{"compound": "orthorhombic MnIr₃", "space_group": "Cmcm, orthorhombic", "method": "PBEsol", "magnetization M [Bohr magnetons per atom]": 0.00}
{"compound": "orthorhombic MgCoMn₄O₈", "space_group": "F222, orthorhombic", "method": "PBE+U", "magnetization M [Bohr magnetons per atom]": 0.21}
{"compound": "Ru2FeNi", "space_group": "C2/m", "system": "+1.2% biaxial strain in the (001) plane", "method": "PBEsol", "magnetization M [Bohr magnetons per atom]": 0.54}
{"compound": "orthorhombic KTiOSe", "space_group": "Pmm2, orthorhombic", "system": "ε_biax = +1.5% in the (100) plane, all other strains zero", "method": "PBEsol", "magnetization M [Bohr magnetons per atom]": 0.25}
{"compound": "tetragonal Mn₂VP₂O₉", "space_group": "I4cm, tetragonal", "method": "r²SCAN", "magnetization M [Bohr magnetons per atom]": 0.00}
{"compound": "monoclinic potassium dithioferrate", "space_group": "C2/c, monoclinic", "method": "PBEsol", "magnetization M [Bohr magnetons per atom]": 0.00}
{"compound": "W2CrO9", "space_group": "P4/mmm", "system": "on the lattice of W2MoO9", "method": "PBE", "magnetization M [Bohr magnetons per atom]": 0.00}
{"compound": "L10 iron platinum", "system": "ε_biax = -1.6% in the (001) plane", "expt.": "unstrained FePt (P4/mmm): net moment 1.7 μB/atom", "method": "WC", "magnetization M [Bohr magnetons per atom]": 1.57}
{"compound": "tetragonal neodymium cuprate", "space_group": "I4/mmm, tetragonal", "method": "LDA", "magnetization M [Bohr magnetons per atom]": 0.80}
{"compound": "alpha-ferric oxide", "system": "(10-10)-layered antiferromagnetic order", "expt.": "Fe2O3 (α (hematite), R-3c): saturation moment per atom 0.002 μB (in a saturating field, along perpendicular to [111], weak ferromagnetic moment of canted antiferromagnet)", "method": "LAK", "magnetization M [Bohr magnetons per atom]": 0.00}
{"compound": "CoAl2O4", "space_group": "Fd-3m", "system": "-3.6% uniaxial strain along [110]", "method": "LDA", "magnetization M [Bohr magnetons per atom]": 0.00}
{"compound": "Li4CuMnO4", "space_group": "P2/m", "method": "r2SCAN+rVV10", "magnetization M [Bohr magnetons per atom]": 0.40}
{"compound": "Sr3CuFe2O6", "space_group": "P4/mmm", "system": "-0.8% biaxial strain in the (001) plane", "method": "PBEsol", "magnetization M [Bohr magnetons per atom]": 0.48}
{"compound": "orthorhombic Na₄LiCoO₄", "space_group": "Pmn2₁, orthorhombic", "method": "PBE+U", "magnetization M [Bohr magnetons per atom]": 0.00}
{"compound": "ReSeTe", "space_group": "P-6m2", "method": "LDA", "magnetization M [Bohr magnetons per atom]": 0.00}
{"compound": "Mg2FeVO6", "space_group": "P4/mmm", "method": "PBE", "magnetization M [Bohr magnetons per atom]": 0.23}
{"compound": "tetragonal Fe₂CoPd", "space_group": "P4/mmm, tetragonal", "method": "LDA", "magnetization M [Bohr magnetons per atom]": 1.83}
{"compound": "monoclinic MnNiV₄O₁₂", "space_group": "C2, monoclinic", "method": "PBE+U", "magnetization M [Bohr magnetons per atom]": 0.39}
{"compound": "orthorhombic CuCrSi₂O₆", "space_group": "C222, orthorhombic", "method": "r²SCAN", "magnetization M [Bohr magnetons per atom]": 0.30}
{"compound": "hexagonal Co₂Al₂O₅", "space_group": "P6₃/mmc, hexagonal", "method": "r²SCAN", "magnetization M [Bohr magnetons per atom]": 0.00}
{"compound": "trigonal MoVS₃Te", "space_group": "P3m1, trigonal", "method": "LDA", "magnetization M [Bohr magnetons per atom]": 0.00}
{"compound": "monoclinic MnNiP₂S₆", "space_group": "C2, monoclinic", "system": "ε_biax = -2.4% in the (001) plane", "method": "LDA", "magnetization M [Bohr magnetons per atom]": 0.30}
{"compound": "orthorhombic manganese dioxide", "space_group": "Pnnm, orthorhombic", "method": "PBE+D3(BJ)", "remark": "not the ground state", "magnetization M [Bohr magnetons per atom]": 1.00}
{"compound": "V2WMoS8", "space_group": "P-6m2", "method": "r²SCAN", "magnetization M [Bohr magnetons per atom]": 0.16}